Within HSE06, BaLaAuTe3 [Cmcm] is found to have a computed Eg of 1.43 eV.
Within HSE06, BaAgSO [Pmmm] is found to have a mean atomic volume of 22.1 Å³ per atom.
Within HSE06, ordered In0.25Ga0.75P [P3m1] ((10-10) in-plane biaxial strain of -3.6%, no out-of-plane cell relaxation) is found to have a computed Eg of 1.50 eV.
ordered Zn1.5Cd0.5AlPN4 [P1] was studied in PBEsol, where its lowest zone-center optical phonon frequency (negative if imaginary) equals 107.6 cm^-1, its ⟨ε∞⟩ equals 5.345 and its orientationally averaged refractive index in the long-wavelength limit equals 2.312.
ordered Sc0.25Al0.75N [Amm2] was studied in r2SCAN (remark: without LO-TO splitting), where its highest phonon wavenumber at q = 0 (without LO–TO splitting) equals 742 cm^-1.
Within PBEsol, Cs2RbRhCl6 [Fm-3m] is found to have a mean atomic volume of 30.6 Å³ per atom.
Sr3CaSO3 [Amm2] was studied in PBEsol, where its formation energy from the elements equals -2.57 eV/atom.
Within vdW-DF-cx, Cu5Ag [P-6m2] is found to have a computed Eg of 0.00 eV.
Al2Se3 (aluminum selenide) [I4_1md] was studied in HSE06, where its computed Eg equals 3.56 eV. As measured, Al2Se3 (wurtzite, P63mc) has a band gap of 3.1 eV (298 K).
Within PET-OMat-S (machine-learned potential), TiFe2In [Fm-3m] is found to have a mean atomic volume of 14.2 Å³ per atom.
Within r2SCAN, TaVPt6 [Cmmm] ((001) in-plane biaxial strain of +2.4%, no out-of-plane cell relaxation) (remark: without LO-TO splitting) is found to have a highest phonon wavenumber at q = 0 (without LO–TO splitting) of 175 cm^-1.
Within r2SCAN, MgCuIn [F-43m] is found to have a c44 of 25.68 GPa, a Poisson's ratio (Voigt–Reuss–Hill average) of 0.312, a polycrystalline longitudinal sound velocity of 4.232 km/s, a shear sound speed (polycrystalline) of 2.213 km/s and a Debye temperature from elastic constants of 271.7 K.
Within r2SCAN, CoWF6 [R-3] (on the lattice of MnWF6) (remark: doubtful: it relaxed to a cell whose proportions differ from the given one's by over 8%) is found to have a computed Eg of 0.10 eV.
Within PBEsol, Sc5Y3N8 [P4mm] is found to have a c44 of 141.0 GPa, a Poisson's ratio (Voigt–Reuss–Hill average) of 0.201, a polycrystalline longitudinal sound velocity of 8.538 km/s, a shear sound speed (polycrystalline) of 5.223 km/s and a Debye temperature from elastic constants of 741.0 K.
CsKRb2Mg4Bi4 [I4mm] was studied in HSE06, where its computed Eg equals 0.90 eV.
2H-gallium antimonide was studied in N12-SX, where its computed Eg equals 0.79 eV. Measurements on GaSb (P63mc) find a band gap of 0.84 eV (nanostructure, monochromated valence EELS onset).
SrZnCu2As2 [P-3m1] was studied in HSE06, where its mean atomic volume equals 18.6 Å³ per atom.
Within HSE06, K2CaH3F [Immm] ((001) in-plane biaxial strain of +1%, no out-of-plane cell relaxation) is found to have a computed Eg of 4.42 eV.
Within PBEsol, BaSrZn3O5 [Amm2] is found to have a density of states within about 0.2 eV of the Fermi energy of 0.095 states/eV per atom.
Within LDA, In2SnS [I-42d] (remark: without LO-TO splitting) is found to have a highest phonon wavenumber at q = 0 (without LO–TO splitting) of 237 cm^-1.
Within rev-vdW-DF2, ordered CuIn0.5Al0.5SSe [P1] is found to have a formation energy from the elements of -0.63 eV/atom.
Within r²SCAN+SOC, HfZnIn [P63/mmc] is found to have a formation energy from the elements of -0.22 eV/atom.
Si2CGe [Fmm2] (-2.4% strain along [001], no Poisson relaxation) was studied in LDA, where its density of states within about 0.2 eV of the Fermi energy equals 0.051 states/eV per atom.
Within r2SCAN, Ag2MgSiTe4 [I-42m] (remark: without LO-TO splitting) is found to have a highest phonon wavenumber at q = 0 (without LO–TO splitting) of 350 cm^-1.
SrAg2GaGe [Imm2] was studied in PET-OMat-S (machine-learned potential), where its lowest zone-center optical phonon frequency (negative if imaginary) equals 53.04 cm^-1.
Within PBEsol, Ca3CuAg2 [P4/mmm] is found to have a c33 of 55.08 GPa, a c44 of 22.81 GPa, an orientationally averaged unscreened plasma frequency of 6.128 eV, an ωp (basal plane) of 6.086 eV, an intraband plasma energy for polarisation parallel to the c axis of 6.212 eV and a ρ × λ (directional average) of 9.609 10⁻¹⁶ Ω m².
Within PBEsol, BeAgAuGeS4 [I-4] (remark: without LO-TO splitting) is found to have a highest phonon wavenumber at q = 0 (without LO–TO splitting) of 554 cm^-1.
AlAsO4 (aluminum arsenate) [F-43m] was studied in PBEsol+U (remark: doubtful), where its harmonic mean of the directional hole effective masses equals 1.768 mₑ.
Sr2RuGa [R3m] (+0.75% equibiaxial strain in (0001)) was studied in MS-PBEl, where its mean atomic volume equals 33.8 Å³ per atom.
Within PET-MAD-S 1.6 (machine-learned potential), ordered In0.75Ga0.25P0.75As0.25 [Cm] (+2.4% equibiaxial strain in (001)) (remark: without LO-TO splitting) is found to have a highest phonon wavenumber at q = 0 (without LO–TO splitting) of 328 cm^-1.
Sr2Fe3O5 [Cmmm] was studied in PBEsol (remark: doubtful; without LO-TO splitting), where its highest phonon wavenumber at q = 0 (without LO–TO splitting) equals 565 cm^-1.
Within CHGNet 0.3.0 (machine-learned potential), ilmenite-type LiNbO3 [R-3] (-1% biaxial strain in the (11-20) plane) (remark: without LO-TO splitting) is found to have a highest phonon wavenumber at q = 0 (without LO–TO splitting) of 703 cm^-1. In the lab, unstrained LiNbO3 (R-3) shows a highest zone-centre phonon of 738 cm⁻¹ (powder, Raman scattering).